1. Sn2SiC (R3m), at 2 GPa: r²SCAN+rVV10 density of states within about 0.2 eV of the Fermi energy 0.392 states/eV per atom, avg. Fermi velocity vF 7.595 10⁵ m/s
2. Co2Cu2InAl (P-6m2): PBE net magnetic moment μ 0.32 μB per atom
3. LiNbO4Zn (P4122), -1% biaxial strain in the (100) plane: PBEsol strain energy per atom 1.683 meV/atom, ⟨σ∥⟩ (tension positive) -2.159 GPa
4. ScTeCl, sheet: rSCAN EA 4.97 eV
5. MoSe8TaTi2 (Pmm2), -1.2% biaxial strain in the (010) plane: r²SCAN+rVV10 density of states within about 0.4 eV of the Fermi energy 0.434 states/eV per atom
6. BiFeO3 (Pm-3m): PET-OMat-S (machine-learned potential) energy relative to the C2/m phase 198.0 meV/atom
7. B8FeMn (P2/m): rev-vdW-DF2 (remark: doubtful) density of states within about 0.2 eV of the Fermi energy 0.196 states/eV per atom, spin polarization near the Fermi level -12.96 %
8. SeSn2Te, freestanding sheet: GLLB-SC (remark: doubtful: the k-points may have missed a band edge, or a crossing of bands) electron effective mass m* 0.12 m₀
9. defect chalcopyrite Ga2HgS4, +2% uniaxial strain along [001]: PBE direction-averaged hole mass mh (harmonic mean) 0.429 m₀, strain energy per atom 0.907 meV/atom, uniaxial stress (tension positive) 0.662 GPa
10. rhombohedral perovskite AlLaO3, +3% biaxial strain in the (0001) plane, other dimensions held: LDA wavenumber of the lowest-lying optical phonon at the Brillouin zone centre (negative if imaginary) 65.38 cm-1
11. Hg4S2SeTe (Cm): PBEsol cell volume per atom 28.5 A^3/atom
12. BiIn (F-43m), +2% biaxial strain in the (110) plane: PET-OMat-S (machine-learned potential) strain energy per atom 5.089 meV/atom, ⟨σ∥⟩ (tension positive) 0.960 GPa
13. INa (P63/mmc): LDA (remark: doubtful: it includes the strain energy of another functional's geometry) energy relative to the rock-salt phase 68.41 meV/atom
14. CdSe2Zn (P-4m2): LAK (remark: doubtful: it includes the strain energy of another functional's geometry) formation enthalpy -0.83 eV atom⁻¹
15. corundum-type Ga2O3, +2% uniaxial strain along [0001]: PBEsol electron effective mass m* 0.22 m₀ [lab value: Ga2O3 (alpha (corundum, rhombohedral), R-3c): electron mass = 0.297 m_e (film, in the basal plane, infrared ellipsometry)]
16. BaPt5 (P6/mmm): rSCAN density of states within about 0.2 eV of the Fermi energy 0.582 states/eV per atom
17. B2LaV8Y (P6/mmm): PBE formation enthalpy 0.07 eV atom⁻¹
18. Al2CoO4 spinel: PET-OMat-S (machine-learned potential) cell volume per atom 9.8 A^3/atom
19. Bi4Se3Te3, freestanding sheet: WC (remark: doubtful) EA 4.71 eV
20. Ir6NbW (P-6m2), -1% uniaxial strain along [0001]: revPBE density of states within about 0.2 eV of the Fermi energy 0.434 states/eV per atom
21. BiSbSe2Te (R3m): PBE+D3(BJ) cell volume per atom 28.9 A^3/atom
22. Ge2Sb2S5 (P-3m1): HSE06 calculated energy gap 0.69 eV
23. CdMg2Te4Zn (Pm): PBE+D3+SOC (remark: doubtful: it includes the strain energy of another functional's geometry) formation enthalpy -0.55 eV atom⁻¹
24. ClCrO, freestanding sheet: PBEsol a-axis lattice constant 3.159 Å, lattice constant b 3.836 Å, mean NN distance 2.079 Å, separation of the outermost nuclei along the surface normal 5.045 Å